At the BLYP level, TiTa2Se4 [C2/m] shows a calculated band-gap energy of 0.00 eV.
According to optPBE-vdW, Sn4Ge4SeSTe6 [Pm] has a calculated band-gap energy of 0.42 eV.
According to HISS, NbMnAl [P63/mmc] has a calculated band-gap energy of 0.00 eV.
According to HSE06 hybrid DFT, MgZnSn2As4 [C2] has a calculated band-gap energy of 0.96 eV.
At the HSE06+D3(BJ) level, MgAs4S8 [P-1] shows a calculated band-gap energy of 0.00 eV.
According to SCAN0, Hg3MgSe2Te2 [R3m] has a calculated band-gap energy of 0.74 eV.
At the HSE06 hybrid DFT level, HgSb2SeSCl2 [Cm] ((100) biaxial strain, ε∥ = +2%, ε⊥ = 0) (remark: doubtful: the step to a band edge, which was taken from another method's bands, may not hold here) shows a calculated band-gap energy of 1.82 eV.
According to TASK, BaAlGeH [P3m1] (+1% uniaxial strain parallel to [0001]) has a calculated band-gap energy of 1.40 eV.
According to HSEsol, TiIr5 [F-43m] (using the TiCo5 cell parameters) has a calculated band-gap energy of 0.00 eV.
At the MN15 level, La3NbO7 [Cmcm] shows a calculated band-gap energy of 6.30 eV. Measurements on La3NbO7 (phase not stated) find a band gap of 3.9 eV (powder).
At the HSE06 hybrid DFT level, Ga2Al6N6AsP [Cm] (+2% uniaxial strain along [100]) shows a calculated band-gap energy of 0.30 eV.
According to HSE06 hybrid DFT, UCo2Si2 [Fmmm] (+3% biaxial strain in the (001) plane) has a calculated band-gap energy of 0.00 eV.
At the DFT (PBEsol) level, CoRh3Sb4P4 [P1] shows a calculated band-gap energy of 0.30 eV.
At the MS2 level, B5PAs2Sb2 [Imm2] shows a calculated band-gap energy of 0.69 eV.
According to RS-DDH, Na3NbS2Se2 [Cmm2] has a calculated band-gap energy of 5.14 eV.
According to HSE06 hybrid DFT, Pd2AgCu2In [P-6m2] (pressurized to 16 GPa) has a calculated band-gap energy of 0.00 eV.
At the mTASK level, In5AgSeS7 [R3m] (using the Sc5AgSeS7 cell parameters) shows a calculated band-gap energy of 1.18 eV.
According to HSE06 hybrid DFT, LaWO4 [Cmmm] has a calculated band-gap energy of 0.00 eV.
At the HSE12s level, Ti2S2SeTe [Pm] shows a calculated band-gap energy of 0.00 eV.
According to GLLB-SC, CoSb2-type iridium pernitride (+0.5% uniaxial strain parallel to [010]) has a calculated band-gap energy of 0.61 eV.
At the PBE0 level, K4CdZnSn2 [C2/m] (ordered C2/m structure with 100% unlike-atom pairs) shows a calculated band-gap energy of 1.02 eV.
At the HSEsol level, BaPd2As2 [C2/m] (pressurized to 3 GPa) shows a calculated band-gap energy of 0.00 eV. Experimentally, BaPd2As2 (P4/mmm) at ambient pressure has a band gap of 0 eV (a metal, no gap).
According to HSE06 hybrid DFT, Sr2Pt4Si3 [I-4m2] has a calculated band-gap energy of 0.00 eV.
At the BEEF-vdW level, Sc2H2FBr3 [P3m1] (+2.25% shear strain between [11-20] and [0001]) shows a calculated band-gap energy of 2.94 eV.
At the HSE06 hybrid DFT level, Er3GaO [Pm-3m] shows a calculated band-gap energy of 0.00 eV.
At the HSE06 hybrid DFT level, scheelite SrWO4 [I41/a] (-1.2% biaxial strain in the (110) plane) shows a calculated band-gap energy of 6.04 eV.
According to DFT (PBEsol), Mn6ZnSiN2 [P4/mmm] has a calculated band-gap energy of 0.00 eV.
According to r2SCAN meta-GGA, ScSiNO2 [Imma] (using the LuSiNO2 cell parameters) has a calculated band-gap energy of 1.77 eV.
According to HSE06 hybrid DFT, CsTlAu2I4 [I222] (using the RbTlAu2I4 cell parameters) has a calculated band-gap energy of 3.88 eV.
At the DFT-LDA level, indium monoselenide (InSe) [C2/m] (-0.5% isotropic strain within the (100) plane) shows a calculated band-gap energy of 1.05 eV. Experimentally, unstrained InSe (hexagonal) has a band gap of 1.32 eV (30 K).
According to DFT (PBEsol), Fe9Al3O2 [P-3m1] has a calculated band-gap energy of 0.00 eV.
According to DFT (PBEsol), Cs2HfClBr5 [I4mm] (on the lattice of Cs2TiClBr5) has a calculated band-gap energy of 3.07 eV.